Compound & Space group & Case & Method & Average volume per atom [Å³/atom] & measured \\
\hline
Nb2O5 (niobium pentoxide) & Pmm2 & - & PBEsol & 12.3 & Nb2O5 (C2/c): volume = 11.91 Å³/atom (diffraction) \\
TaNSe & P2_1/c & - & PET-MAD-S 1.6 (machine-learned potential) & 14.7 & - \\
GaAl4P4As & R3m & - & WC & 21.2 & - \\
Sr2TiTaO6 & P4/mmm & - & PBE & 12.9 & - \\
BiFeO3 (bismuth ferrite) & R3c & no spin & PBEsol & 10.9 & BiFeO3 (R3c): volume = 12.40 Å³/atom (10 K, diffraction) \\
PbCo3Mn4O12 & R-3 & - & PBE+U & 10.3 & - \\
AgInO2 (silver indium oxide) & R-3m & - & LDA & 12.7 & volume = 14.63 Å³/atom (diffraction) \\
W5MoN6 & P-6m2 & - & PET-OMat-S (machine-learned potential) & 10.3 & - \\